{"compound": "(0001) Lu surface", "space_group": "P63/mmc, No. 194", "system": "film thickness 16.1 Å", "experiment": "Lu (P63/mmc): work function = 3.3 eV (experimental value quoted from Michaelson's 1977 compilation)", "method": "LDA", "work function [eV]": 3.63}
{"compound": "VCoSi", "space_group": "F-43m", "system": "(110) surface, 7.7 Å film", "method": "PBEsol", "work function [eV]": 4.47}
{"compound": "HfSeTe", "space_group": "P3m1", "system": "sheet, 1 layer", "method": "PBE+D3(BJ)", "cleavage energy [J m⁻²]": 0.46}
{"compound": "hafnium titanium nitride HfTiN2", "space_group": "P-6m2, No. 187", "method": "PBEsol", "softest optical mode frequency at q = 0 (negative if unstable) [1/cm]": 190.1}